DFT results

InGaN2 [R3m] by HSE06@PBE => theoretical largest gap near EF 1.160 eV, theoretical occupied-unoccupied gap 1.160 eV [experimental value: In0.5Ga0.5N (alloy, wurtzite, P63mc): band gap 1.75 eV (film, 295 K, optical absorption)]
NaIO3 [Pnma], V_O⁰ defect (site 2 of 2), 40 atoms/cell by DFT-LDA => theoretical largest gap near EF 2.244 eV, theoretical occupied-unoccupied gap 2.244 eV
titanite-type CaGe2O5 [C2/c], Sr_Ca defect, 1 in every 4 substituted by AM05 => theoretical largest gap near EF 2.766 eV, theoretical occupied-unoccupied gap 2.766 eV
Ga7AlAs8 [P3m1] by DD-PBE0 => theoretical largest gap near EF 0.952 eV, theoretical occupied-unoccupied gap 0.952 eV